Calculated properties

formula; symmetry; case; functional; remark; result; measured
MgLa2GeO6; R-3; at 15 GPa; evGW0@r2SCAN; -; computed smallest direct gap 7.281 eV; -
GaAl3As3Bi; Pmm2, orthorhombic; -; DFT-PBEsol; -; computed smallest direct gap 0.361 eV; -
Ge3TiO8; Pmmm, orthorhombic; -; DFT-HSE06; -; computed smallest direct gap 3.062 eV; -
Ag2CdGeSeSTe2; Cm; -; HSEsol; -; computed smallest direct gap 0.469 eV; -
rutile SnO2; P42/mnm; +0.75% biaxial strain in the (100) plane; HISS; -; "computed smallest direct gap 4.293 eV; energy relative to the unstrained cell 1.368 meV/atom; mean in-plane stress, positive in tension 2.479 GPa"; unstrained SnO2 (P42/mnm): band gap 3.5 eV (approximate)
InGa2Al3N6; P3m1, trigonal; -; r2SCAN+SOC; -; computed smallest direct gap 1.757 eV; -
Na2YBiO4; P2/m, monoclinic; at 5 GPa; OFR2; -; computed smallest direct gap 2.528 eV; -
ferroelectric sodium nitrite; -; -; DFT-HSE06; -; computed smallest direct gap 4.659 eV; optical gap 3.22 eV (77 K, optical absorption onset)
pyrochlore lutetium titanate; Fd-3m, cubic; -1% uniaxial strain along [001]; r2SCAN+rVV10+SOC; -; computed smallest direct gap 3.016 eV; -
delta-Sb2Te; -; +0.8% uniaxial strain along [1-100]; HISS; doubtful; computed smallest direct gap 0.213 eV; -
Cd3SSe2; P3m1, trigonal; -; DFT-HSE06; -; computed smallest direct gap 1.617 eV; -
CaMoO4; Cmcm; -; DFT-r2SCAN; -; computed smallest direct gap 4.158 eV; CaMoO4 (I41/a): band gap 4.76 eV (single crystal, optical absorption edge)
Cd2SeTe; R3m; -; SG4; -; computed smallest direct gap 0.179 eV; -
CsRbTe; F-43m, cubic; -; DFT-HSE06; -; "computed smallest direct gap 2.913 eV; hole mass (harmonic mean over directions) 2.112 m_e; shear modulus (Hill average) 4.73 GPa; Young's modulus (Hill average) 12.45 GPa; elastic constant C11 18.83 GPa; elastic constant C12 7.50 GPa"; -
strontium peroxide (SrO2); Immm, orthorhombic; -; vdW-DF2; -; computed smallest direct gap 1.882 eV; -
Cd3Hg2Se5; R3m; -0.5% biaxial strain in the (10-10) plane; DFT-HSE06; -; computed smallest direct gap 0.666 eV; -